DFT results

DFT (PBEsol) predicts that BaMg2Bi2 (C2/m) has a computed energy gap of 0.57 eV.
GW (G₀W₀@PBE) predicts that 2H-carborundum has a computed energy gap of 3.12 eV. When it is measured, the band gap is 3.2 eV (2H).
HSE06 hybrid DFT predicts that trigonal SiGe (P3m1, no. 156) has a computed energy gap of 1.12 eV. When Si0.5Ge0.5 (alloy, amorphous) is measured, the optical gap is 1.45 eV (film, hydrogenated a-Si,Ge:H, about 50 at.% Ge, glow discharge, Tauc plot).
PBE0@PBE gives RbSnAs (P63mc) (on the lattice of KSnAs) (remark: doubtful: the step to a band edge, which was taken from another method's bands, may not hold here) a computed energy gap of 1.13 eV.
r²SCAN+D3(BJ) gives magnesium monoxide ((001) biaxial strain, ε = -2.4%) a computed energy gap of 6.19 eV. As measured, unstrained MgO (rock-salt, Fm-3m) has a band gap of 7.8 eV (approximate).
DFT (PBEsol) predicts that MgZn2O3 (I-4m2) has a computed energy gap of 1.40 eV. In experiments on MgZn2O3 (alloy, P63mc), the band gap is 3.99 eV (film, optical transmission).
HSE06@PBE predicts that GaAl2PAs2 (I-4m2) has a computed energy gap of 2.05 eV.
DFT (PBEsol) gives NbSiAs (P4/nmm) (+2% biaxial strain in the (001) plane) a computed energy gap of 0.00 eV. Experiment gives unstrained NbSiAs (P4/nmm) a band gap of 0 eV (a metal, no gap).
DFT (PBE) predicts that trigonal NbHfN (P3m1, no. 156) (in the unit cell of HfMoN) has a computed energy gap of 0.00 eV.
PBE+SOC gives antifluorite Rb2O (Fm-3m) a computed energy gap of 1.67 eV.
HSE06 hybrid DFT predicts that zinc monoselenide has a computed energy gap of 2.51 eV. As measured, it has a band gap of 2.58 eV (298 K).
DFT-LDA predicts that NbTiMo2 (Cmmm) has a computed energy gap of 0.00 eV.
DFT (PBEsol) predicts that B11 AgTi (P4/nmm, no. 129) ((001) biaxial strain, ε = +1.5%) has a computed energy gap of 0.00 eV.
HSE06@PBE predicts that wurtzite magnesium selenide (under 4.5 GPa pressure) has a computed energy gap of 3.91 eV. Experiment gives MgSe (zinc blende, F-43m) at ambient pressure a band gap of 4.05 eV (300 K).
GW (G₀W₀@PBE) predicts that rhombohedral TiSiC₂ (R3m, no. 160) (+1.5% biaxial (0001) strain at constant perpendicular cell length) has a computed energy gap of 1.81 eV.
DFT-LDA predicts that cubic boron nitride (under 8 GPa pressure) has a computed energy gap of 4.39 eV. Experiment gives BN (zincblende, F-43m) at ambient pressure a band gap of 6.4 eV (300 K).
DFT-LDA gives γ-magnesium silver antimonide a computed energy gap of 0.00 eV. When MgAgSb (I-4c2) is measured, the band gap is 0.16 eV (estimate from experiment).
GW (G₀W₀@PBE) gives NaCl-type rubidium hydride a computed energy gap of 5.12 eV. Measurements on it find an optical gap of 4.91 eV (at an unstated temperature, by optical transmission).
HSE06@PBE gives tetragonal Ca₃BN₃ (P4/mmm, no. 123) ((001) biaxial strain, ε = -2.4%) a computed energy gap of 1.62 eV.
r2SCAN meta-GGA gives AlB2-type niobium diboride a computed energy gap of 0.00 eV. Measurements on it find a band gap of 0 eV (AlB2 type, a metal, no gap).
r2SCAN meta-GGA predicts that gamma-zirconium monohydride has a computed energy gap of 0.00 eV.
r2SCAN meta-GGA gives trigonal Al₂NP (P3m1, no. 156) a computed energy gap of 0.00 eV.
DFT (PBEsol) predicts that orthorhombic PdCa₂O₃ (Immm, no. 71) (in the unit cell of Sr₂PdO₃) has a computed energy gap of 0.00 eV.
DFT-LDA gives half-Heusler HfNiSn (F-43m) a computed energy gap of 0.42 eV. When it is measured, the band gap is 0.49 eV (roughly, above 200 K, from the activation of conduction, on a single crystal).
HSE06@PBE gives tetragonal B₂AsSb (P4̄m2, no. 115) ((001) biaxial strain, ε = +3.6%) a computed energy gap of 0.76 eV.
HSE06@PBE gives CsAu (Pm-3m) a computed energy gap of 0.99 eV. Measurements on it find an optical gap of 2.6 eV (optical absorption).
MS2 gives fluorite-type SnO2 (Fm-3m) a computed energy gap of 0.37 eV. Experiment gives SnO2 (P42/mnm) a band gap of 3.7 eV (n-type).
GW (G₀W₀@PBEsol) predicts that hexagonal NbNaS₂ (P6₃/mmc, no. 194) (-1.5% axial strain in the [0001] direction) has a computed energy gap of 1.00 eV.
DFT (PBE) gives YNi2B2C (I4/mmm) (-3% biaxial strain in the (001) plane, other dimensions held) a computed energy gap of 0.00 eV. In the lab, unstrained YNi2B2C (I4/mmm) shows a band gap of 0 eV (a metal, no gap).
DFT (PBEsol) predicts that cubic Zn₃V (Pm3̄m, no. 221) (under 2 GPa pressure) has a computed energy gap of 0.00 eV.
HSE06@PBE predicts that zinc-blende InP (F-43m) has a computed energy gap of 1.35 eV. In the lab, it shows a band gap of 1.34 eV (zincblende, 298 K, direct).
HSE06 hybrid DFT predicts that rocksalt scandium monophosphide (Fm3̄m, no. 225) has a computed energy gap of 0.00 eV. Experiment gives it a band gap of 1.1 eV (p to d gap).